First-principles data

La2 Ru1 Sr1 [Pnma] was studied in r²SCAN, where its formation enthalpy equals -0.2 eV atom⁻¹.
Ba4 Mo9 S22 [P1] was studied in r2SCAN+rVV10, where its ρ equals 4.72 g/cm^3, its energy above the lowest-energy combination of other phases equals 48 meV/atom and its E$_{coh}$ equals 5.01 eV atom⁻¹.
Within r²SCAN, ScTi3Fe8 [P3m1] is found to have a minimum optical phonon frequency at q = 0 of 130 1/cm and a maximum phonon frequency ω$_{max}$ at the Gamma point (no NAC) of 375 1/cm.
When WS2 (P63/mmc) is measured, the volume is 17.68 Å³/atom (diffraction). Within r²SCAN, 2H-WS2 [P63/mmc] is found to have a mean atomic volume of 19 Å³ per atom.
Within r2SCAN+U, FeVO3 [Pna21] is found to have a mean atomic volume of 10 Å³ per atom.
Within r²SCAN, Eu1 In1 [Pm-3m] is found to have a modulus of rigidity (G) of 19.3 GPa and a Young's modulus of 49 GPa.
Within r²SCAN, Al1 Co8 Fe14 Y6 [Fm-3m] is found to have a net magnetization of 1.6 μ_B/atom.
O3 Sc1 Y1 [R-3] was studied in r²SCAN, where its mean atomic volume equals 13 Å³ per atom.
As measured, H1 Li1 O1 (P4/nmm) has a formation enthalpy of -485 kJ/mol (298 K). Within r2SCAN+rVV10, H1 Li1 O1 [Pmc2$_1$] is found to have a formation enthalpy of -1.7 eV atom⁻¹.
Within r2SCAN+rVV10, Ag1 Rb2 Se4 V1 [Fddd] is found to have a formation enthalpy of -1.0 eV atom⁻¹.
Ca1 Mn1 O2 [Pmmn] (double counting: following, kelvin: 600) was studied in PBEsol+DMFT at 600 K, where its share of the density of states projected onto magnetic ions at the poorer gap edge in dynamical mean-field theory (0 if there is no gap or a wide band sets it) equals 0.0 % and its average long-lived magnetic moment of the Mn atoms from DMFT equals 4.9 Bohr magnetons.
ZnFeInO4 [Imma] was studied in r2SCAN+U+rVV10, where its ρ equals 6.12 g/cm^3 and its energy above the lowest-energy combination of other phases equals 41 meV/atom.
Within r²SCAN, FeGaSb2 [I-42d] is found to have a net magnetization of 0.0 μ_B/atom.
When O5 V2 (orthorhombic, Pmmn) is measured, the cohesive energy is 3802 kJ/mol, or 5.629 eV per atom (atomization energy at 0 K). When O5 V2 (rhombic, Pmmn) is measured, the density is 3.357 g/cm³ (291 K). O5 V2 [Cc] was studied in r²SCAN, where its ρ equals 3.20 g/cm^3 and its E$_{coh}$ equals 5.83 eV atom⁻¹.
Within r²SCAN, B1 Nb2 Rh6 [Fm-3m] is found to have a ρ of 10.91 g/cm^3, an energy above the lowest-energy combination of other phases of 8 meV/atom, an E$_{coh}$ of 6.31 eV atom⁻¹ and an electronic density of states at the Fermi level N(E$_F$) of 0.55 per eV per atom.
Within r²SCAN, VRe [Pm-3m] is found to have a bulk modulus K of 305 GPa.